First-principles data

When ordered ZnGe0.25Si0.75Sb2 in P-4, tetragonal is calculated with MACE-MPA-0+D3(BJ) (machine-learned potential), the bulk modulus B0 is 58 GPa. We ran PBE on Cs2AgBiIBr5 in I4mm, tetragonal (under an applied pressure of 6 GPa) and found that its calculated direct band gap is 2.177 eV. We ran CHGNet 0.3.0 (machine-learned potential) on La2WO6 in I-42m (+2% biaxial strain in the (001) plane) and found that its volume is 17.2 A^3/atom. When unstrained La2WO6 (Pmn21) is measured, the volume is 15.04 Å³/atom (298 K, diffraction). When Y2TaNbO8 in P-4m2 (-1.5% biaxial strain in the (100) plane, other dimensions held) is calculated with PBEsol (remark: doubtful), the strain energy is 9.058 meV per atom. When FeNi3Si2 in P-3m1, trigonal is calculated with LAK, the density of states within about 0.2 eV of the Fermi energy is 0.619 states/eV per atom, the spin polarisation near the Fermi level is -43.78 % and the highest spin magnetic moment among all atomic sites is 2.443 μ_B. When Zr7Nb2 in P-6m2, hexagonal is calculated with optB86b-vdW, the density of states within about 0.2 eV of the Fermi energy is 1.205 states/eV per atom. When Ga6InN7 in R-3m, rhombohedral (fixed Sc6InN7 cell) is calculated with PBEsol (remark: doubtful), the density of states within about 0.4 eV of the Fermi energy is 0.093 states/eV per atom. We ran PBE on K2Fe2Co in Cmce, orthorhombic and found that its calculated lowest unoccupied minus highest occupied band energy on the Brillouin-zone sampling grid (can exceed the band gap, 0 if smaller than 0.1 eV) is 0.00 eV. We ran r²SCAN on ordered Mg0.25Zn0.75O in P3m1, trigonal and found that its CBM effective mass is 0.24 mₑ. We ran MEAM (force field) on TiN (uniaxial [110] strain of +1.5%) and found that its lowest optical-branch frequency at the BZ center (negative for an imaginary mode) is 454.7 cm-1. When ordered Sn0.5Ge0.5 in P6_3mc, hexagonal (uniaxial [0001] strain of +2.4%) is calculated with PBEsol, the density of states within about 0.2 eV of the Fermi energy is 0.062 states/eV per atom. We ran PBEsol on MnCo2NiAl4 in Cmmm, orthorhombic (Cmmm configuration, 43% heteroatomic pairs) and found that its volume is 11.6 A^3/atom. We ran PBE on Sn2PbSi in P3m1, trigonal (under an applied pressure of 4.5 GPa) and found that its density of states within about 0.2 eV of the Fermi energy is 0.234 states/eV per atom and its ⟨vF⟩ is 4.775 10⁵ m/s. We ran revPBE+D3(BJ) on SeS2 in C2 (at 2 GPa) and found that its calculated direct band gap is 1.253 eV. We ran GLLB-SC on Ga2AlP3 in P3m1 (on the lattice of Ga2AlAs3) and found that its CBM effective mass is 0.12 mₑ. We ran PBEsol on ordered Cd0.75Hg0.25Se in P3m1, trigonal and found that its lowest optical-branch frequency at the BZ center (negative for an imaginary mode) is 21.35 cm-1. When GaSiTaO6 in P4_2nm, tetragonal (under an applied pressure of 7.5 GPa) is calculated with PBE, the volume is 9.8 A^3/atom. When D022 NbAl3 (+2.25% (001) biaxial strain) is calculated with MACE-MPA-0 (machine-learned potential), the volume is 16.0 A^3/atom. When Ca2SiO4 in P2_1/c, monoclinic (uniaxial [100] strain of -3%) is calculated with PBEsol, the longest Ca–X distance (X = first-shell neighbor) is 2.618 Å and the average transverse strain is 1.041 %. We ran r²SCAN on ordered Sn0.5Si1.5GeC in Pm, monoclinic (+0.8% (010) biaxial strain) and found that its cell length a is 5.140 Å, its lattice constant b is 3.581 Å, its c lattice constant is 7.306 Å, its ρ_calc is 4.597 g cm⁻³, its mean NN distance is 2.052 Å and its minimum first-shell coordination distance d_min of Sn is 2.232 Å. When HfSnS4 in P-3m1, trigonal is calculated with rev-vdW-DF2, the cell length a is 3.647 Å, the c lattice constant is 11.72 Å, the ρ_calc is 5.233 g cm⁻³ and the mean NN distance is 2.567 Å. When ordered InGa0.5Al0.5Se3 in R3, rhombohedral (uniaxial [0001] strain of +0.75%) is calculated with PBEsol, the cell length a is 6.641 Å, the c lattice constant is 18.19 Å, the ρ_calc is 5.738 g cm⁻³, the mean NN distance is 2.575 Å, the minimum first-shell coordination distance d_min of Ga is 2.561 Å and the longest Ga–X distance (X = first-shell neighbor) is 2.625 Å. We ran PBEsol on GeSn2N4 in P2_1/m, monoclinic (uniaxial [001] strain of +3%) and found that its volume is 15.3 A^3/atom. We ran PBEsol on ordered Ba0.5Sr0.5TiO3 in Pm, monoclinic (+1.6% (100) biaxial strain) and found that its CBM effective mass is 0.59 mₑ.